r2SCAN predicts that AlGa3O14Sn4 (P1, No. 1) (at the lattice parameters of AlGa3Ge4O14) (remark: doubtful: a control may not isolate what it is meant to, or may not be quite as described) has a hole mass (harmonic mean over directions) of 6.048 m_e.

PBEsol gives RhTi5 (C2/m, No. 12) a density of states within about 0.2 eV of the Fermi level of 1.429 states/eV per atom.

PBEsol predicts that As2LaMg2 (P-3m1, No. 164) (+1.5% isotropic strain within the (0001) plane) has a density of states within about 0.2 eV of the Fermi level of 0.402 states/eV per atom, an energy relative to the unstrained cell of 3.464 meV/atom and a mean in-plane stress, positive in tension of 1.595 GPa.

r2SCAN predicts that Mg2O8V3 (C2/m, No. 12) has a formation energy of -2.78 eV/atom.

PBEsol gives B2Co2Mg (I4/mmm, No. 139) an elastic constant C33 of 324.5 GPa, an elastic constant C44 of 113.5 GPa, a Poisson's ratio (Hill average) of 0.256, a longitudinal speed of sound in a polycrystal of 7.850 km/s, a transverse speed of sound in a polycrystal of 4.493 km/s and an elastic Debye temperature of 700.4 K.

vdW-DF-C09 predicts that anatase TiO2 (I41/amd) has an energy relative to the Pbcn structure of 27.33 meV/atom.

r2SCAN predicts that CoGeLa (P4/nmm, No. 129) (AFM, alternating (001) planes) (remark: doubtful: it relaxed to a cell whose proportions differ from the given one's by over 8%) has a volume of 21.1 Å³/atom. As measured, CoGeLa (P4/nmm) has a volume of 20.60 Å³/atom (diffraction).

r2SCAN gives As4Si3 (P-43m, No. 215) a formation energy of -0.05 eV/atom.

LDA predicts that 2H-niobium disulfide (P6_3/mmc, No. 194) (uniaxial strain ∥ [11-20]: +2%) has a theoretical band gap of 0.00 eV. Measurements on unstrained NbS2 (P63/mmc) find a band gap of 0 eV (a metal, no gap).

HSE06 predicts that O8Pb3Sb2 (C2/m, No. 12) ((001) biaxial strain, ε∥ = +3%, ε⊥ = 0) has a theoretical smallest direct gap of 3.442 eV.

r2SCAN gives CsS2Y (R-3m, No. 166) a mean electron effective mass of 0.48 m_e.

PET-OMat-S (machine-learned potential) gives AgAlCuPt (F-43m, No. 216) a volume of 15.0 Å³/atom.